First-principles data

With PBEsol+SOC, we obtain for YPtPO (P4/nmm) (on the lattice of LaPtPO) a DOS near E_F (about ±0.2 eV) of 0.327 states/eV per atom.

With PET-OMat-S (machine-learned potential), we obtain for Ti₃Fe₂Pt (P4/mmm) a bulk modulus B_0 of 182 GPa.

Calculations on CaTa7O9 (P4/mmm) with hybrid DFT (HSE06) yield a ΔH_f of -2.32 eV per atom.

Calculations on IrCo₂NiGe₄ (Pm) with MACE-MPA-0 (machine-learned potential) yield a volume per atom of 14.1 Å^3/atom.

With HISS, we obtain for Cr₂O₃ (Immm) (spins parallel) a highest spin magnetic moment among all atomic sites of 2.454 μ_B. As measured, Cr2O3 (R-3c) has an ordered moment of 2.48 μB (for Cr, by spherical neutron polarimetry).

With DFT (PBEsol), we obtain for BaBiSe₂F (P4/nmm) a lowest optical-branch frequency at the BZ center (negative for an imaginary mode) of -60.01 cm⁻¹.

With DFT (r2SCAN), we obtain for Cu₅Hg (Cmmm) (remark: without LO-TO splitting) a highest-frequency Γ mode without LO–TO splitting of 214 cm⁻¹.

Calculations on NbCo₄Mo₅ (P4/mmm) with DFT (PBEsol) yield a highest spin magnetic moment among all atomic sites of 0.709 μ_B.

With DFT (r2SCAN), we obtain for FeNiAg2 (P4mm) a DOS near E_F (about ±0.2 eV) of 0.693 states/eV per atom, a ⟨v_F⟩ of 3.443 10⁵ m/s, a spin polarization around the Fermi energy of -63.69 % and a highest spin magnetic moment among all atomic sites of 3.079 μ_B.

With DFT (r2SCAN), we obtain for ZrCrSi₄C₆ (Pmm2) a DOS near E_F (about ±0.4 eV) of 0.148 states/eV per atom, a spin polarization around the Fermi energy of 41.84 % and a highest spin magnetic moment among all atomic sites of 1.608 μ_B.

With DFT (r2SCAN), we obtain for Sr₂IrPt₃In₄ (P4̄m2) (at 3 GPa) a crystal density of 10.53 g/cm^3, an average nearest-neighbour interatomic distance of 2.801 Å and a volume strain ε_V of -3.107 %.

With DFT (r2SCAN), we obtain for La6In2GaGe (F222) a lattice parameter a of 7.343 Å, a b of 9.709 Å, a unit cell dimension c of 16.94 Å, a crystal density of 6.630 g/cm^3 and an average nearest-neighbour interatomic distance of 3.130 Å.

With AM05, we obtain for Ca3IrO6 (Fm-3m) (remark: doubtful: the cells may be in different spin or electronic states, so their differences needn't come from the stated change) a DOS near E_F (about ±0.2 eV) of 0.539 states/eV per atom.

With DFT (PBEsol), we obtain for Ag5InF8 (C2/m) (remark: doubtful: the gap is so narrow that the bands may be inverted) a hole effective mass (harmonic mean over directions) of 5.195 m_e.

With rVV10, we obtain for hexagonal Sb₂Te (P3̄m1) (+1.5% shear strain between [11-20] and [1-100]) a calculated E_g of 0.00 eV.

With MACE-MPA-0 (machine-learned potential), we obtain for HfZr₂NbS₈ (I4/mmm) a bulk modulus B_0 of 104 GPa.